Calculated properties

compound  symmetry  method  result  experiment
monoclinic Cs2CdICl3  #11  HSE06  calculated Eg (direct) 4.72 eV  -
tetragonal Li8Sb2Se  #139  HSE06  calculated Eg (direct) 2.10 eV  -
orthorhombic SrLuAgTe3  #63  PBEsol  calculated Eg (direct) 0.91 eV  -
orthorhombic LaO(O3)  #54  HSE06  calculated Eg (direct) 2.80 eV  -
orthorhombic VF4  #64  r2SCAN+U+rVV10  calculated Eg (direct) 2.09 eV  -
B2 MnO  -  r2SCAN+U  calculated Eg (direct) 2.86 eV  -
tetragonal KCr2OF5  #123  PBE  calculated Eg (direct) 0.74 eV  -
monoclinic KLaZr2S6  #12  HSE06  calculated Eg (direct) 2.94 eV  -
monoclinic PdPtBr4  #15  HSE06+D3  calculated Eg (direct) 1.73 eV; calculated Eg (with SOC) 1.58 eV; ρ_calc 6.94 g cm⁻³; formation energy ΔEcp relative to the most competing phases -10 meV per atom  -
cubic ZnRh2O4  #227  HSE06  calculated Eg (direct) 2.90 eV  band gap = 2.1 eV (normal spinel, approximate value, ligand-field gap)
cubic Rb3OBr  #221  HSE06  calculated Eg (direct) 1.61 eV  -
Cs2ZnSn  Pmma  HSE06  calculated Eg (direct) 0.27 eV  -
PbBrCl  Pnma  HSEsol  calculated Eg (direct) 4.45 eV; ρ_calc 6.67 g cm⁻³; formation energy ΔEcp relative to the most competing phases -9 meV per atom  -
tetragonal PdS  #131  HSE06  calculated Eg (direct) 1.06 eV  PdS (P42/m): band gap = 1.6 eV (approximate, n-type)
rhombohedral LiVI3  #161  r2SCAN+U+rVV10  calculated Eg (direct) 2.26 eV  -
orthorhombic Cs2GeO3  #63  r2SCAN+U  calculated Eg (direct) 3.70 eV  -
NaAgF4  C2/m  HSE06  calculated Eg (direct) 3.75 eV  -
rhombohedral Sc(HF2)F2  #146  HSE06  calculated Eg (direct) 9.21 eV  -
monoclinic AcICl3  #4  HSE06  calculated Eg (direct) 2.43 eV  -
Ca2CrSbO6  P-31c  r2SCAN+U  calculated Eg (direct) 2.94 eV  -
V2O5  Fdd2  HSE06  calculated Eg (direct) 4.25 eV  V2O5 (Pmmn): smallest direct gap = 2.3 eV (powder, diffuse reflectance)
monoclinic SbPO4  #11  HSE06  calculated Eg (direct) 5.84 eV  -
tetragonal Ba2TiSnN4  #129  r2SCAN  calculated Eg (direct) 0.82 eV  -
trigonal Rb3KNa2P2  #164  HSE06  calculated Eg (direct) 0.93 eV  -